Calculated properties

Within r²SCAN, the (11-22) face of Nb5NiGe3 (space group No. 193) is found to have a WF of 4.2 eV.

Na2Ba3O4 (space group No. 166) was studied in r2SCAN+rVV10, where its net magnetic moment μ equals 0.0 Bohr magnetons per atom.

Within r²SCAN, indium monofluoride (space group No. 225) is found to have a ΔE_f of -1.6 eV atom⁻¹.

Within r2SCAN+rVV10, the (110) face of Ga5As3S3 (space group No. 25) is found to have a surface energy per unit area of 0.8 J/m^2.

Nb4C2N (space group No. 139) was studied in r²SCAN, where its G equals 156 GPa and its Young's modulus of elasticity equals 394 GPa.

Tl3BaCdTa3O14 (space group No. 166) was studied in PBEsol, where its ΔE_f equals -2.0 eV atom⁻¹.

LiCaGaAsS (space group No. 166) was studied in r²SCAN, where its bulk modulus B equals 57 GPa.

Experimentally, Y2O2(O2) (P21/c) has a volume of 17.16 Å³/atom (diffraction). Within r2SCAN+rVV10, Y2O2(O2) (space group No. 12) is found to have a volume per atom of 13 Å³ per atom.

NaBa3TaO6 (space group No. 167) was studied in r²SCAN, where its density ρ equals 6.47 g/cm3, its E_hull (compound itself excluded from the hull) equals -69 meV per atom and its cohesive energy of the solid equals 5.91 eV atom⁻¹.

Within r²SCAN, PbMg8Si7F48 (space group P1) is found to have a net magnetic moment μ of 0.0 Bohr magnetons per atom.

Within r²SCAN, Mo5InB5 (space group No. 63) is found to have a density ρ of 8.42 g/cm3, an E_hull (compound itself excluded from the hull) of 48 meV per atom, a cohesive energy of the solid of 6.02 eV atom⁻¹ and a DOS at E_F of 0.33 per eV per atom.

germanium selenide (space group No. 62) was studied in r2SCAN+rVV10, where its bulk modulus B equals 31 GPa.

Within HSE06, Na2LiGe3S6 (space group No. 2) is found to have a computed energy gap of 3.0 eV.

Within a learned potential (on structures that it relaxed and DFT didn't), CuNiAsO4 (space group No. 2) (ion: Cu, by: vacancy, directions: 1) is found to have a Cu vacancy migration barrier along the lowest-energy path (machine-learning potential) of 0.34 eV.

The (10-12) face of Y2HfN3 (space group No. 164) was studied in r²SCAN (remark: on (10−12), N next to Y, H to N), where its r2SCAN energy of NH3 fragments coadsorbed on neighboring sites equals -1.00 eV.

ordered Sn0.125Ge0.75Si0.125 (space group No. 121) was studied in HSEsol, where its net magnetic moment μ equals 0.0 Bohr magnetons per atom.

Li3CuO2 (space group Ibam) was studied in r²SCAN, where its ΔE_f equals -1.6 eV atom⁻¹.

Within r²SCAN, the (010) surface of TaPt2 (space group Pnma) is found to have a WF of 5.1 eV.

HfMnHg4 (space group No. 129) was studied in r²SCAN, where its net magnetic moment μ equals 0.0 Bohr magnetons per atom.

Within r²SCAN, LaSc19Hf4N24 (space group No. 139) is found to have a bulk modulus B of 217 GPa.

LuGaZrSn4O13 (space group No. 12) was studied in HSE06, where its volume per atom equals 13 Å³ per atom.

Experiment gives Mn3Ga (I4/mmm) a band gap of 0 eV (tetragonal DO22, a metal, no gap). Within r²SCAN, Mn3Ga (space group No. 139) is found to have a computed energy gap of 0.0 eV.

In experiments on In2O3 (phase not stated), the Young's modulus is 160.03 GPa (film, 298 K, crystallised by plasma bombardment at -800 V bias, on glass, 30 nm indentation depth, nanoindentation). Within r2SCAN+rVV10, indium oxide (space group No. 166) is found to have a G of 19 GPa and a Young's modulus of elasticity of 54 GPa.

Within r²SCAN, Hf2Mo3C5 (space group No. 194) is found to have a volume per atom of 11 Å³ per atom.